Simulation summary

HSE03 run on KMoS2 (P-1), -2% uniaxial strain parallel to [100] finished: calculated direct band gap = 1.344 eV
optB88-vdW run on WMoSe2Te2 (P3m1), (0001) biaxial strain, ε = +2% finished: calculated direct band gap = 0.880 eV
optB88-vdW run on Mg2ZnO3 (P-3m1), (11-20) biaxial strain, ε = -0.5% finished: calculated direct band gap = 3.180 eV
HSE06@PBE run on ordered InSe0.5S0.5 (P3m1), at a pressure of 1.5 GPa finished: calculated direct band gap = 1.214 eV
PBE run on CaSrHf2O6 (P4/mmm), at 10 GPa finished: calculated direct band gap = 4.022 eV
HSE06 run on CaLa2SnO6 (R-3) finished: calculated direct band gap = 5.781 eV
PBEsol run on ZnCdSeTe (Pmm2), -1% uniaxial strain along [010] finished: calculated direct band gap = 0.571 eV
HSE06@PBE run on ordered W0.25Mo0.75Te2 (P-6m2), -3% uniaxial strain parallel to [11-20] finished: calculated direct band gap = 1.466 eV
HSE06@PBE run on Ga3AlO6 (R3) finished: calculated direct band gap = 5.351 eV [lab value: Al0.5Ga1.5O3 (alloy, monoclinic beta, C2/m): band gap = 5.15 eV (film, XPS energy loss onset)]
HSE06@PBE run on Cs2Pb2Cl3Br3 (Pmmm) finished: calculated direct band gap = 2.098 eV [lab value: CsPbBr1.5Cl1.5 (alloy, Pnma): band gap = 2.6 eV (diffuse reflectance)]
PBE run on ordered W0.5Mo0.5O3 (P4cc), (001)-plane biaxial strain: +1%, cell clamped out of plane finished: calculated direct band gap = 0.552 eV
GW (G0W0@PBE) run on wurtzite BN, (0001) biaxial strain, ε = +2.4% finished: calculated direct band gap = 9.743 eV [lab value: BN (hexagonal (h-BN), P63/mmc): smallest direct gap = 6.45 eV (film, doped, 300 K, photocurrent excitation spectroscopy)]